Boltzmann equation in the hybrid HSE06 run on orthorhombic Gd2TiO5 (remark: without scattering by spins) finished: anisotropy factor κ_lat(max)/κ_lat(min) at T = 300 K from the BTE with the HSE06 hybrid functional = 1.77, κL along the lowest-κ direction at 300 K (HSE06, BTE) = 4.86 W/m-K, average lattice thermal conductivity at 300 K (HSE06) = 6.21 W/m-K
r2SCAN+rVV10 run on Co4Ni3 (R-3m), (10-14) surface finished: surface energy σ = 2.78 J m-2
r2SCAN+rVV10 run on Co2PdTe6 (P-31m, #162) finished: shear modulus G = 24 GPa, Young's modulus = 63 GPa
r2SCAN run on Bi12TiO20 (I23) finished: bulk modulus B = 61 GPa
r2SCAN run on HfSi2 (Fddd, #70) finished: shear modulus G = 109 GPa, Young's modulus = 261 GPa
r2SCAN run on HfTiN2 (P4/mmm, #123) finished: volume per atom = 10.7 A^3/atom
HSE06 run on Sr2YTaO6 (P21/c) finished: calculated band gap = 5.52 eV [experiment: band gap = 4.7 eV (powder, diffuse reflectance)]
MPB, on r2SCAN+rVV10 with the gap of HSE06 run on Ba2ThS6 (P42/nmc) finished: shortest anomalous-dispersion wavelength λ_min of a waveguide = 729 nm